Simulation summary

The Sb_S (q = 0) defect in a sheet of GeSb2STe3 (28-atom simulation cell) was studied in HSE06, where its largest spin moment on one atom equals 0.115 μB. Si5C3 in #215 was studied in PET-OMat-S (machine-learned potential), where its bulk modulus equals 158 GPa. Within PET-OMat-S (machine-learned potential), Zn2MgCdS2Se2 in #3 is found to have an energy of formation of -0.85 eV/atom. Within HSE06@PBE, β-gallium selenide in #194 is found to have a calculated band gap of 1.56 eV. In experiments on it, the band gap is 2.0 eV. Within r²SCAN+D3(BJ)-ATM, Sn substituting for In (site 1 of 2) in γ-InSe in R3m (1 in 14) is found to have a substitution energy of 1.55 eV. Within LDA, a nanosheet of Sn4HfS10 in #12 (2 monolayers) (remark: doubtful: the k-mesh, or the interpolation on it, may be too coarse) is found to have a mean electron mass of 0.79 m_e. a (001)-oriented B27 iron monoboride surface (4.0 Å thick) was studied in PBE, where its surface energy equals 2.65 J/m2. Within PBE+D3(BJ), a nanosheet of SnTaSe4 in #12 (2 monolayers) is found to have a cleavage energy of 0.48 J/m2. ZnMgGe2Te6 in #6 was studied in PET-OMAD-S (machine-learned potential), where its highest zone-centre vibration of the computed cell equals 261.1 cm⁻¹. A nanosheet of GaInSe2 in #8 (1-layer-thick film) was studied in PBE+D3(BJ), where its electron affinity equals 4.15 eV. a (001)-oriented fcc zirconium surface (4.5 Å thick) was studied in MEAM (force field), where its surface energy equals 2.35 J/m2. As measured, Zr (α (hcp), P63/mmc) has a mean surface energy of 1.9 J/m². A neutral Si vacancy in SiGe3 in P-4m2 (32-atom cell, Si-rich) was studied in PBEsol, where its defect formation energy equals 2.69 eV. Within PBEsol, the Vac_In (q = 0) defect in GaInAu in #216 (24 atoms per supercell, pure elements as reference) is found to have a defect formation energy of 1.28 eV. InSc2N3 in #139 was studied in PBE, where its energy of formation equals -1.12 eV/atom. The P_C defect in TaSiC2 in #115 (site fraction 1/16) was studied in PBEsol, where its density of states within about 0.4 eV of the Fermi level equals 0.451 states/eV per atom. A nanosheet of orthorhombic germanium monosulfide in #62 (4 monolayers) was studied in r2SCAN, where its ionization energy equals 5.07 eV. Measurements on GeS (orthorhombic layered, Pnma) find an ionisation energy of 5.74 eV (XPS). Within PBEsol, a (110)-oriented InTi surface in #123 (8.4 Å thick) is found to have a surface energy of 1.42 J/m2. The S_Cl defect in cesium chloride in #65 (doped with 25% sulfur and biaxially strained by -3% in the (110) plane) was studied in PBE, where its calculated widest gap near the Fermi level equals 3.636 eV and its calculated gap between filled and empty levels equals 0.000 eV. Experiment gives undoped CsCl (Pm-3m) a band gap of 8.3 eV. high-temperature clinoenstatite (magnesium metasilicate) was studied in PBEsol, where its energy of formation equals -2.90 eV/atom. As measured, MgSiO3 (enstatite, Pbca) has a formation enthalpy of -1549 kJ/mol (298 K). Within r2SCAN, a (110)-oriented ZnPtY2 surface in #123 (10.1 Å thick) is found to have a density of states within about 0.2 eV of the Fermi level of 0.744 states/eV per atom. Within MACE-MPA-0 (machine-learned potential), Zn4HgCd3Se8 in #160 is found to have a volume of 26.9 Å³/atom. Within AM05, zinc-blende silicon carbide is found to have a shear modulus (Hill average) of 187.1 GPa, a Young's modulus (Hill average) of 437.9 GPa, an energy of mixing from Si and C in the Fd-3m structure of -260.8 meV/atom, a Poisson's ratio (Hill average) of 0.170, a longitudinal speed of sound in a polycrystal of 12.09 km/s and a transverse speed of sound in a polycrystal of 7.620 km/s. In experiments on SiC (F-43m), the shear modulus is 168.3 GPa (β, cubic), the Young's modulus is 480 GPa (β, zincblende), the Poisson's ratio is 0.17 (β) and the longitudinal speed of sound is 11.2 km/s (cubic). In experiments on SiC (phase not stated), the transverse speed of sound is 7.74 km/s (ceramic, SiC-B grade, density 3.23 g/cm3). Within PBE, the Vac_In (q = 0) defect (site 4 of 4) in Ga2In4P3As3 in #1 (24-atom simulation cell) (remark: doubtful: the moment doesn't fit the electron count, so bands are partly filled on this k-mesh) is found to have a net spin moment of the cell of 0.525 μB and a largest spin moment on one atom of 0.114 μB. Within PBE+D3, a neutral S vacancy in Sb2SSeI2 in Pmn21 (24-atom cell, from the pure elements) is found to have a defect formation energy of 1.37 eV. Within PBEsol, a (10-11)-oriented dimolybdenum nitride surface in #166 (9.8 Å thick) is found to have a work function of 4.05 eV. When Mo2N (phase not stated) is measured, the work function is 5.33 eV. Within r2SCAN, Al2Cu in P-3m1 is found to have a density of states within about 0.2 eV of the Fermi level of 0.252 states/eV per atom. Ga4InSb5 in #8 was studied in PBEsol+D3(BJ), where its calculated gap between filled and empty levels equals 0.000 eV. Within PBEsol, the O_i (q = 0) defect in silica in #182 (36-atom simulation cell) (remark: doubtful) is found to have a largest spin moment on one atom of 1.842 μB. a (010)-oriented silver copper sulfide surface in #63 (10.1 Å thick) was studied in PET-MAD-S 1.6 (machine-learned potential), where its surface energy equals 0.44 J/m2. a (100)-oriented NiFe3P2 surface in #31 (5.3 Å thick) was studied in r2SCAN, where its net moment equals 1.15 μB/atom. Within PBEsol, Li4H8O4IBr2Cl in #6 is found to have a mean electron mass of 0.38 m_e. Within PBEsol, GaAlIn2P2As2 in #42 is found to have a transverse speed of sound in a polycrystal of 2.766 km/s and an elastic Debye temperature of 318.1 K.